Computed values

Calculations on a neutral Xe interstitial in LiCl (space group Immm) (32-atom supercell at -2% (110) epitaxial strain) with r²SCAN yield a calculated max. energy gap near E_F of 5.726 eV and a calculated occupied-unoccupied gap of 5.726 eV. In the lab, undoped LiCl (rock salt, Fm-3m) shows a band gap of 9.4 eV (mostly low-temperature values).

With WC, we obtain for F substituting for O (next to 1 Mg and 3 Zn) in MgZnO2 (space group P3m1) (16.7% F) a calculated max. energy gap near E_F of 1.537 eV and a calculated occupied-unoccupied gap of 0.000 eV. In experiments on Mg0.5Zn0.5O (alloy), the band gap is 4.5 eV (film).

With DFT-LDA, we obtain for Pb2SeTe (space group P4mm) a calculated max. energy gap near E_F of 0.451 eV and a calculated occupied-unoccupied gap of 0.451 eV. When PbSe0.5Te0.5 (alloy, Fm-3m) is measured, the band gap is 0.3 eV (300 K, optical gap).

Calculations on a neutral vacant O site (site 6 of 6) in InGa3O6 (space group Cm) (simulation box of 30 atoms) with HSE06@PBE yield a calculated max. energy gap near E_F of 2.845 eV and a calculated occupied-unoccupied gap of 2.845 eV. When In0.5Ga1.5O3 (alloy, monoclinic beta-Ga2O3 type (dominant), C2/m) is measured, the band gap is 4.55 eV (film).

With HSE06@PBE, we obtain for Cd substituting for Zn in defect chalcopyrite ZnGa2S4 (1 of 5 replaced) a calculated max. energy gap near E_F of 3.409 eV and a calculated occupied-unoccupied gap of 3.409 eV.

With GGA-PBEsol, we obtain for a neutral vacant Se site (site 6 of 9) in Cd10SSe9 (space group P1) (simulation box of 40 atoms) a calculated max. energy gap near E_F of 0.934 eV and a calculated occupied-unoccupied gap of 0.934 eV.

Calculations on Ba substituting for La in La2O3 (space group C2/m) (25% Ba-doped, under -4.5% (11-20) epitaxial strain) with PBEsol0 yield a calculated max. energy gap near E_F of 3.850 eV, a calculated occupied-unoccupied gap of 1.030 eV, a total spin moment m_s of the cell of 1 μ_B and a highest spin magnetic moment among all atomic sites of 0.524 μ_B. When undoped La2O3 (P-3m1) is measured, the band gap is 5.4 eV (single crystal, optical absorption edge).

With PBE+D3(BJ), we obtain for S substituting for I (site 1 of 2) in β-BiI (space group C2/m) (1 of 12 replaced) a calculated max. energy gap near E_F of 0.482 eV and a calculated occupied-unoccupied gap of 0.000 eV. As measured, undoped BiI (C2/m) has a band gap of 0.09 eV (ARPES).

With PW91, we obtain for a neutral P-on-In antisite in CuPt-ordered InAlP2 (space group R3m) (28-atom cell) a calculated max. energy gap near E_F of 0.873 eV and a calculated occupied-unoccupied gap of 0.517 eV. As measured, In0.5Al0.5P (zincblende random alloy, F-43m) has a smallest direct gap of 2.6 eV (film, low-temperature optical absorption).

With r²SCAN, we obtain for a neutral vacant O site (site 2 of 2) in MnCr2O4 (space group F-43m) (simulation box of 28 atoms) a calculated max. energy gap near E_F of 1.672 eV and a calculated occupied-unoccupied gap of 1.672 eV. When undoped MnCr2O4 (Fd-3m) is measured, the band gap is 2.5 eV (single crystal, 10 K, optical conductivity onset from reflectivity).

With HSE03, we obtain for BaSe (space group I4/mmm) ((001) biaxial strain, ε_∥ = -0.75%) a calculated max. energy gap near E_F of 2.441 eV and a calculated occupied-unoccupied gap of 2.441 eV. In experiments on unstrained BaSe (NaCl type, Fm-3m), the band gap is 3.42 eV (single crystal, 2 K, indirect, X conduction band to Gamma valence band).

Calculations on N substituting for O (site 1 of 2) in NaO (space group P31m) (1 of 18 replaced) with B3LYP yield a calculated max. energy gap near E_F of 1.838 eV, a calculated occupied-unoccupied gap of 0.000 eV, a total spin moment m_s of the cell of 1 μ_B and a highest spin magnetic moment among all atomic sites of 0.510 μ_B.